SnGeO4 (space group Pmn21), (100) surface, 7.7 Å film by DFT-PBE => calculated band gap 0.40 eV
ScAg2 (space group I4/mmm) by vdW-DF-cx => calculated band gap 0.00 eV
InGaNAs (space group R3m) by PW91 => calculated band gap 0.00 eV
AlGaO3 (space group R-3) by DFT-PBEsol => calculated band gap 4.03 eV; vs experimental value: AlGaO3 (alloy, R-3c): band gap = 6.45 eV (film, XPS energy-loss onset)
CdInAlO4 (space group R3m) by hybrid DFT (HSE06) => calculated band gap 2.40 eV
Li2Pt3B (001) surface (space group P4332), 10.1 Å film by r²SCAN+rVV10 => calculated band gap 0.00 eV; vs experimental value: bulk Li2Pt3B (P4332): band gap = 0 eV (a metal, no gap)
CsSrCl3 (space group P1) by HSE06@PBE => calculated band gap 6.27 eV
Sc3B2AlN6 (space group Cm) by WC => calculated band gap 1.14 eV
InGa4P3As2 (11-20) surface (space group R3m), 6.0 Å film by rev-vdW-DF2 => calculated band gap 0.50 eV
CsRbClBr (space group P4/mmm) by HSE06@PBE => calculated band gap 5.46 eV
MoTe4Br (space group P-1), sheet, 1 layer by DFT (LDA) => calculated band gap 1.08 eV
NbTiO4 (space group I-4m2), (100) surface, 5.9 Å film by DFT (r2SCAN) => calculated band gap 0.00 eV
PtGa (001) surface (space group P213), 5.0 Å film by vdW-DF => calculated band gap 0.00 eV; vs experimental value: bulk PtGa (B20, P213): band gap = 0 eV (a metal, no gap)
TiTaSi2 (11-20) surface (space group R-3m), 5.4 Å film by optB86b-vdW => calculated band gap 0.00 eV
HfSSe (space group P-3m1), sheet, 4 layers by PBE0@PBE => calculated band gap 2.05 eV
ordered InP0.5Sb0.5 (11-20) surface (space group P3m1), 4.4 Å film by HSE06+D3(BJ) => calculated band gap 2.28 eV